With DFT-PBEsol, we obtain for In₂GaN₃ (P3m1, #156) a volume of 14 Å³ per atom. Calculations on cubic SnK₂Br₆ (-0.75% biaxial strain in the (001) plane) with DFT-PBEsol yield an energy relative to the unstrained cell of 0.288 meV/atom and a mean in-plane stress, positive in tension of -0.152 GPa. With non-SCC DFTB (tight binding), we obtain for 2H-SiC (started as wurtzite) an energy relative to the P63mc (form 1) structure of 10.78 meV/atom. Calculations on AlB₃N₂As₂ (Imm2, #44) with r²SCAN+D3(BJ) yield a volume of 15 Å³ per atom. When unstrained SiO2 (P3121) is measured, the volume is 12.58 Å³/atom (diffraction). With DFT-r2SCAN, we obtain for SiO₂ (Cmcm, #63) (-0.5% biaxial strain in the (100) plane) a volume of 19 Å³ per atom. With DFT (LDA), we obtain for GaBP₂ (R3m, #160) (+1% uniaxial strain along [0001]) (remark: without LO-TO splitting) a highest zone-center phonon of 719 cm⁻¹. With DFT-r2SCAN, we obtain for an isolated sheet of In₂TeSe (+2.25% biaxial strain in its plane) an energy relative to the unstrained cell of 7.530 meV/atom and a mean in-plane stress, positive in tension of 1.342 N/m. Calculations on tetragonal IrV (+0.75% biaxial strain in the (001) plane) with PET-OMat-S (machine-learned potential) (remark: without LO-TO splitting) yield a highest zone-center phonon of 219 cm⁻¹. With DFT-PBE, we obtain for Al2SbBi (R3m) a volume of 32 Å³ per atom. Calculations on YGdO₂ (R3m, #160) (+1% biaxial strain in the (0001) plane) with MACE-MPA-0 (machine-learned potential) yield an energy relative to the unstrained cell of 1.990 meV/atom and a mean in-plane stress, positive in tension of 1.628 GPa. Calculations on Al₂YInN₄ (Pm, #6) with DFT-PBE yield a mean distance from the Y site to its 4 nearest neighbours of 2.242 Å. Experimentally, unstrained AlCu (C2/m) has a volume of 14.03 Å³/atom (diffraction). Calculations on AlCu (P6̄m2, #187) (-0.75% uniaxial strain along [0001]) with DFT-PBE yield a volume of 14 Å³ per atom.